Computed values

We ran DFT-HSE06 on cubic perovskite BaSnO₃ and found that its average volume per atom is 14 A^3/atom. Experiment gives it a volume of 13.87 Å³/atom (diffraction).
We ran DFT-r2SCAN on Li4RhH5 (space group I4/mmm) and found that its formation energy per atom is -0.4 eV/atom.
We ran r2SCAN+rVV10 on NeWI3 (space group P-6) and found that its total magnetic moment per atom is 0.0 Bohr magnetons per atom.
We ran r2SCAN+rVV10 on monoclinic AgRuF₄ (space group P2₁/c, No. 14) (remark: the magnetic order is undecided) and found that its total magnetic moment per atom is 0.2 Bohr magnetons per atom.
When orthorhombic KNa₂AuO₂ (space group Ibam, No. 72) is calculated with DFT-r2SCAN, the formation energy per atom is -1.2 eV/atom.
We ran r2SCAN+rVV10 on rhombohedral NiC₆I₂ (space group R3̄m, No. 166) and found that its crystal density is 4.10 g cm⁻³, its energy above the convex hull of competing phases is 41 meV atom⁻¹, its cohesive energy is 6.08 eV/atom and its N(EF) is 0.10 per eV per atom.
When trigonal AlSiSe₃ (space group P3̄1m, No. 162) is calculated with r2SCAN+rVV10, the total magnetic moment per atom is 0.0 Bohr magnetons per atom.
When tetragonal HfCu₂Si₂ (space group I4/mmm, No. 139) is calculated with DFT-r2SCAN, the total magnetic moment per atom is 0.0 Bohr magnetons per atom.
When triclinic Na₃Mn₂O₅ (space group P1̄, No. 2) is calculated with r2SCAN+U, the computed Eg^dir is 1.27 eV.
We ran evGW0 on rhombohedral Ca₂NCl (space group R3̄m, No. 166) and found that its computed band gap is 4.3 eV.
When monoclinic Cu₂MnF₆ (space group P2₁/c, No. 14) is calculated with a test of r2SCAN's magnetic order (no splitting calculated), the HSE06 mean altermagnetic band splitting is 0.000 eV.
When K2FeAuI6 (space group P21/c) is calculated with r2SCAN+rVV10, the formation energy per atom is -0.7 eV/atom.
When tetragonal ZnBe₂MoN₄ (space group I4̄, No. 82) is calculated with DFT-HSE06, the computed Eg^dir is 3.29 eV.
We ran DFT-PBE on tetragonal NaMgAs (space group P4/nmm, No. 129) and found that its total magnetic moment per atom is 0.0 Bohr magnetons per atom.
When triclinic Ba₂PbSn₂S₅ (space group P1̄, No. 2) is calculated with r2SCAN+rVV10, the average volume per atom is 27 A^3/atom.
We ran r2SCAN+rVV10 on triclinic Tl₂InBSe₆ (space group P1, No. 1) and found that its formation energy per atom is -0.4 eV/atom.
When monoclinic KCu₃Se₂ (space group C2/m, No. 12) is calculated with DFT-r2SCAN, the formation energy per atom is -0.5 eV/atom.
We ran DFT-r2SCAN on trigonal LiScS₂ (space group P3̄m1, No. 164) and found that its total magnetic moment per atom is 0.0 Bohr magnetons per atom.
When tetragonal MgTi₂CrPt₄ (space group I4/mmm, No. 139) is calculated with DFT-r2SCAN, the crystal density is 13.03 g cm⁻³, the energy above the convex hull of competing phases is 80 meV atom⁻¹, the cohesive energy is 5.45 eV/atom and the N(EF) is 0.53 per eV per atom.
We ran DFT-r2SCAN on trigonal SrZn₂Ge₂ (space group P3̄m1, No. 164) and found that its formation energy per atom is -0.2 eV/atom.
When alpha-cristobalite SiO₂ (space group P4₁2₁2, No. 92) is calculated with r2SCAN0, the computed Eg^dir is 8.65 eV, the crystal density is 2.31 g cm⁻³ and the energy above the convex hull of competing phases is -392 meV atom⁻¹. Experimentally, SiO2 (P41212) has a density of 2.26 g/cm³ (cristobalite, X-ray density, phase in fly ash sintered at 1200 C, X-ray diffraction). Experimentally, SiO2 (P42/mnm) has an optical gap of 8.75 eV (single crystal, 290 K, optical absorption threshold).
When triclinic Lu₃YTeSe₅ (space group P1, No. 1) is calculated with optB86b-vdW, the total magnetic moment per atom is 0.0 Bohr magnetons per atom.
We ran r2SCAN+rVV10 on orthorhombic Sr₂NbO₃N (space group Cmcm, No. 63) and found that its formation energy per atom is -2.8 eV/atom.
When Ca12Ni2Pb3 (space group I4/mmm) is calculated with DFT-r2SCAN, the total magnetic moment per atom is 0.0 Bohr magnetons per atom.
When orthorhombic Cs₂PdI₂Br₄ (space group Cmmm, No. 65) is calculated with HSEsol, the formation energy per atom is -1.1 eV/atom.
We ran DFT-r2SCAN on orthorhombic La₂IrAu (space group Pbcm, No. 57) and found that its average volume per atom is 26 A^3/atom.
When monoclinic K₂HgIBr₃ (space group P2₁, No. 4) is calculated with r2SCAN+rVV10, the shear modulus is 6 GPa and the elastic modulus (E) is 16 GPa.
When RbLiBeF4 (space group P63) is calculated with DFT-r2SCAN, the computed Eg^dir is 7.85 eV.
When orthorhombic KCaBi (space group Pnma, No. 62) is calculated with DFT-HSE06, the computed band gap is 1.5 eV.
We ran r2SCAN+rVV10 on monoclinic HgAuI₃ (space group Cc, No. 9) (spin-paired calculation) and found that its formation energy per atom is -0.2 eV/atom.
When NaAlSiO4 (space group P213) is calculated with DFT-r2SCAN, the crystal density is 2.39 g cm⁻³, the energy above the convex hull of competing phases is 18 meV atom⁻¹ and the cohesive energy is 5.92 eV/atom. In the lab, NaAlSiO4 (nepheline (hexagonal), P63) shows a density of 2.61 g/cm³.
We ran HSEsol on hexagonal K₃P (space group P6₃cm, No. 185) and found that its computed band gap is 0.8 eV.